DFT results

Crystal & Symmetry & Case & Functional & Remark & Result & measured \\
\hline
NiFe & P-6m2 & (11-20)-oriented surface, 4.9 Å film & RPBE & - & total magnetic moment per atom 1.80 μB per atom & - \\
GaB6As & C2 & neutral oxygen interstitial (O(i)), 32-atom cell & DFT-PBE & doubtful: the average over energy may be far from the value at the Fermi level itself, and can even change the other way & DOS near EF (about ±0.4 eV) 0.085 states/eV per atom & - \\
ordered In0.6Al0.4As0.8Sb0.2 & Cm & (010)-oriented surface, 8.5 Å film & PET-OMat-S (machine-learned potential) & - & surface energy σ 0.49 J m⁻² & - \\
Ba2Mg & I4/mcm & neutral magnesium vacancy (VMg), 24-atom cell, Ba-rich & DFT-PBEsol & - & formation energy E_f 0.41 eV & - \\
GaAl2As2P & Cm & - & MS2 & - & calculated Eg^dir 1.901 eV & - \\
SnGeO4 & Cmmm & neutral F interstitial, 24-atom cell & HSE06@PBE & - & calculated largest eigenvalue gap in the neighborhood of the Fermi level 3.043 eV; calculated E_gap (HOMO-LUMO) 3.043 eV; total spin magnetic moment of the cell 1 μB; max. atomic spin moment ms 0.425 μB & - \\
alpha-copper indium diselenide & - & (110)-oriented surface, 8.2 Å film & DFT-PBEsol & - & calculated band gap Eg 0.66 eV & bulk CuInSe2 (chalcopyrite, I-42d): band gap = 0.98 eV \\
diamond cubic Si & Fd-3m & - & HSE06@PBE & - & calculated band gap Eg 1.13 eV & band gap = 1.12 eV (adamantine, 300 K) \\
lead bromide & P63mc & 2D form, 2 layers & HSE06@PBE & - & calculated Eg^dir 3.600 eV & bulk PbBr2 (Pnma): band gap = 4.1 eV (8 K, two-photon excitation spectroscopy) \\
Na3BiO4 & P2/c & zirconium dopant on a bismuth site (ZrBi), 1 in 4 & r2SCAN+rVV10 & doubtful: it includes the strain energy of another functional's geometry & substitution energy E_sub -6.07 eV & - \\
pyrochlore-type lanthanum zirconate & - & chlorine dopant on an oxygen site (ClO) (next to 4 La), 1 in 28 & revPBE & doubtful: it includes the strain energy of another functional's geometry & substitution energy E_sub 6.38 eV & - \\
MnP-type NiSi & Pnma & - & DFT-PBEsol & - & ΔHf -0.58 eV/atom & formation enthalpy = -86.1 kJ/mol (298 K) \\